Computed values

GaNi2O4 (Fd-3m) by PBE+U -> unit-cell parameter a 8.326 Å
Mg3Cd5Se2Te6 (R3m) by r2SCAN+rVV10 (remark: doubtful: it includes the strain energy of another functional's geometry) -> formation energy from the elements -0.75 eV per atom
InB2N3 (Cm) by GGA-PBE -> atomic volume 11.1 Å³ per atom
Cu (Fm-3m) by GGA-PBE -> atomic volume 11.9 Å³ per atom; vs experiment: volume 11.81 Å³/atom (diffraction)
Si3C (P-4m2), +3.6% biaxial strain in the (001) plane by GFN1-xTB (tight binding) -> atomic volume 16.6 Å³ per atom
Fe2MnMg3 (Fd-3m) by GGA-PBE -> unit-cell parameter a 11.60 Å
BiInSb4Se6Te3, atomically thin sheet by r2SCAN+D4 (remark: doubtful) -> electron affinity 4.71 eV
InGa3O6 (R3) by DFT-LDA (remark: doubtful: it includes the strain energy of another functional's geometry) -> formation energy from the elements -2.14 eV per atom